Calculated properties

[PBEsol] Ni₃TeO₆ (space group R3) (remark: not the ground state): maximum spin magnetic moment on a single atom = 1.558 μ_B [observed: ordered moment 2.03 μB (for Ni, neutron powder diffraction)]
[PBEsol] VGaO₃ (space group R3̄): maximum spin magnetic moment on a single atom = 1.446 μ_B
[HSEsol] Li₂MnFeV₂O₈ (space group C2/m): maximum spin magnetic moment on a single atom = 4.047 μ_B
[r²SCAN] HCdOCl (space group P63mc), N substituting for O, 1 in 8 (remark: doubtful): maximum spin magnetic moment on a single atom = 0.194 μ_B
[optB86b-vdW] Ga₂AlAs₃ (space group P3m1), neutral gallium on the arsenic site (GaAs) (next to 1 Al and 3 Ga), 54-atom supercell: maximum spin magnetic moment on a single atom = 0.000 μ_B
[PBE] VCrBr₃Cl₃, sheet: maximum spin magnetic moment on a single atom = 2.735 μ_B
[r²SCAN] (001) RbFeS₂ surface (space group C2/c), 4.8 Å thick film: maximum spin magnetic moment on a single atom = 2.612 μ_B
[PBEsol] (010) MnCoP surface (space group Pnma), 5.1 Å thick film: maximum spin magnetic moment on a single atom = 2.946 μ_B
[r²SCAN0] 1T-HfSe2 (space group P-3m1), Sb substituting for Se, 1 in 18: maximum spin magnetic moment on a single atom = 0.246 μ_B
[PBE0] GeCr2SiTe6 (space group R3): maximum spin magnetic moment on a single atom = 3.341 μ_B
[r²SCAN+rVV10] CoNiTi₂O₆ (space group R3) (remark: not the ground state): maximum spin magnetic moment on a single atom = 2.486 μ_B
[mBJ] CdCoC₂O₆ (space group R3̄): maximum spin magnetic moment on a single atom = 2.819 μ_B
[LDA] CrBr3 (space group R-3), sheet, 1 layer: maximum spin magnetic moment on a single atom = 3.170 μ_B
[PBE+D3] ordered Cd₀.₅Zn₀.₅S (space group P4̄m2), bismuth replacing cadmium (BiCd), 1-in-8 doping, with -1.5% equibiaxial strain parallel to (001): maximum spin magnetic moment on a single atom = 0.165 μ_B
[PBE] GdInN2 (space group R-3m), (11-20) surface, 5.2 Å film: maximum spin magnetic moment on a single atom = 6.759 μ_B
[PBEsol] SiGeN₂O (space group P2₁), fluorine replacing oxygen (FO), doped with 25% fluorine (remark: doubtful): maximum spin magnetic moment on a single atom = 0.332 μ_B
[r²SCAN+rVV10] MnBi₂Te₄ (space group R3̄m), sheet, 1-layer-thick film (remark: not the ground state): maximum spin magnetic moment on a single atom = 4.421 μ_B
[r²SCAN] YAlO₃ (space group R32), neutral native yttrium interstitial (Yᵢ), 40-atom supercell (remark: doubtful): maximum spin magnetic moment on a single atom = 0.132 μ_B
[PBEsol] Co3Se4, (001) film, about 11 Å thick (remark: doubtful): maximum spin magnetic moment on a single atom = 0.000 μ_B
[PBEsol] In₂GaAl₃N₆ (space group Cm), neutral vacant aluminum site (VAl) (site 1 of 3), 36-atom supercell: maximum spin magnetic moment on a single atom = 0.435 μ_B
[PBEsol] (112̄0) FeMnSSe surface (space group R3m), 3.5 Å thick film: maximum spin magnetic moment on a single atom = 3.172 μ_B
[PBEsol] FeGe₂TaO₆ (space group Fm3̄m): maximum spin magnetic moment on a single atom = 0.896 μ_B
[r²SCAN] ThTi2O6 (space group C2/c), In substituting for Ti, 12.5% In (remark: doubtful: the cells may differ in a second way, such as a distortion that only some of them made, so their differences needn't come from the stated change): maximum spin magnetic moment on a single atom = 0.203 μ_B
[LDA+U] pyrochroite H₂MnO₂ (space group P3̄m1), sheet, 2 monolayers (remark: not the ground state): maximum spin magnetic moment on a single atom = 4.642 μ_B
[PBE+D4] (010) Na₂CuF₄ surface (space group P2₁/c), 4.6 Å thick film: maximum spin magnetic moment on a single atom = 0.763 μ_B
[r²SCAN] LiSrN (space group P4₂/mmc), neutral native strontium interstitial (Srᵢ), 24-atom supercell: maximum spin magnetic moment on a single atom = 0.000 μ_B
[r²SCAN] NiO (space group R3̄m): maximum spin magnetic moment on a single atom = 1.543 μ_B [observed: ordered moment 2 μB (rhombohedral, for Ni, neutron diffraction)]
[PBEsol] MnCoF4 (space group Cmmm), (100) surface, 6.7 Å film (remark: not the ground state): maximum spin magnetic moment on a single atom = 3.925 μ_B
[LDA+U] BiI3-type VBr₃, sheet, 1-layer-thick film: maximum spin magnetic moment on a single atom = 2.026 μ_B
[revPBE] MnZnO2 (space group P1): maximum spin magnetic moment on a single atom = 4.323 μ_B
[LDA] CdCr₂Se₄ (space group I4₁/amd): maximum spin magnetic moment on a single atom = 3.181 μ_B
[PBEsol] CoCl2, sheet: maximum spin magnetic moment on a single atom = 2.431 μ_B